KCuThSe2S (Cmcm) by r2SCAN → r2SCAN gap without SOC 1.96 eV
LaBiO$_{2}$Se (P2$_{1}$/m, No. 11) by r2SCAN → r2SCAN gap without SOC 2.64 eV
C$_{9}$H$_{21}$AuBr$_{5}$P (Cc, No. 9) by r2SCAN → r2SCAN gap without SOC 1.94 eV
C$_{16}$H$_{8}$F$_{2}$N$_{2}$O$_{2}$ (P2$_{1}$/c, No. 14) by r2SCAN → r2SCAN gap without SOC 0.93 eV; vs lab value: C16H8F2N2O2 (P21/c): optical gap 1.66 eV (film, 20 nm, UV-vis absorption)
Li$_{2}$PbSiSe$_{3}$S (Cm, No. 8) by r2SCAN → r2SCAN gap without SOC 2.18 eV
SrLaAgTe$_{3}$ (Pnma, No. 62) by r2SCAN → r2SCAN gap without SOC 1.38 eV
Cs3Na2Cl5 (Immm) by r2SCAN → r2SCAN gap without SOC 5.61 eV
Na$_{2}$HfGeTe$_{4}$ (P2/m, No. 10) by r2SCAN → r2SCAN gap without SOC 0.41 eV
Ba3InAs3 (Cmce) by r2SCAN → r2SCAN gap without SOC 0.80 eV
TlBeF$_{3}$ (Pnma, No. 62) by r2SCAN → r2SCAN gap without SOC 5.09 eV
Cs$_{2}$CuH$_{3}$ (P6$_{3}$/mmc, No. 194) by r2SCAN → r2SCAN gap without SOC 2.08 eV
LiGaSnF$_{6}$ (P312, No. 149) by r2SCAN → r2SCAN gap without SOC 4.34 eV
TaNbRh$_{2}$Sn$_{2}$ (Pm, No. 6) by r2SCAN → r2SCAN gap without SOC 1.05 eV
RbLuGeSe$_{3}$ (P2$_{1}$/m, No. 11) by r2SCAN → r2SCAN gap without SOC 1.24 eV
C$_{8}$H$_{21}$Cl$_{2}$NOPdS$_{2}$ (P$\bar{1}$, No. 2) by r2SCAN → r2SCAN gap without SOC 2.88 eV
Li2In2TeS3 (C2) by r2SCAN → r2SCAN gap without SOC 2.28 eV